DFT results

Formula & Space group & System & Theory & Calculated energy band gap [eV] & observed \\
\hline
Pd4Ni & #87 & - & r²SCAN & 0.00 & - \\
Cs3RbCd2Pb2 & #6 & - & HSE12s & 0.49 & - \\
La2RhAl4Ge2(100) & #139 & 8.5 Å thick layer & HSE06 & 0.00 & - \\
NiAu2Zn3 & - & (101) film, about 9 Å thick (on the ordered crystal's own axes) & HSE06 & 0.00 & - \\
CaAg2GeF8(010) & #65 & 11.4 Å thick layer & HISS & 4.88 & - \\
In3AsS3(010) & #8 & 10.1 Å thick layer & HSE03 & 1.81 & - \\
Mg2Zn2Se3Te & #8 & - & HISS & 2.79 & - \\
Ba2ThCu2S5 & C2/m & (010) surface, 4.1 Å film & PBEsol & 1.81 & bulk Ba2ThCu2S5 (C2/m): band gap 1.86 eV (single crystal, single-crystal optical measurement) \\
CaPt3Al2 & #191 & - & vdW-DF2 & 0.00 & - \\
ZrVSe4 & #4 & - & optB88-vdW & 0.00 & - \\
MgBeCd2Te4(010) & #8 & 4.4 Å thick layer & r²SCAN & 2.87 & - \\
Sc2TiNbGe2(001) & #115 & 14.6 Å thick layer & TASK & 0.00 & - \\
NiPdSi & #189 & - & LDA & 0.00 & - \\
BaIr2GaSn & #129 & - & r2SCAN+SOC & 0.00 & - \\
CrGa2Sb2 & #72 & - & PBEsol & 0.00 & - \\
Al4SeS3Te2 & #8 & - & HSE06 & 3.53 & - \\
Sc3Pt2Sn3(10-10) & #189 & 19.3 Å thick layer & HISS & 0.00 & - \\
Ge2Si & #5 & - & HISS & 1.56 & - \\
Li2O(001) & #136 & 9.2 Å thick layer & HSE06 & 4.42 & bulk Li2O (Fm-3m): band gap 8.0 eV (single crystal) \\
YWO4 & #15 & - & HISS & 0.00 & - \\
TeP2O6Cl2 & P-3 & - & DD-PBE0 & 6.37 & - \\
Zr4Se3S & I4mm & - & HSEsol & 0.00 & - \\
BiSb3Te6 & #44 & - & HISS & 0.00 & BiSb3Te6 (alloy, R-3m): band gap 0.17 eV (FTIR absorption edge) \\
Pb4SnSSe4 & #87 & - & HSE06 & 0.55 & - \\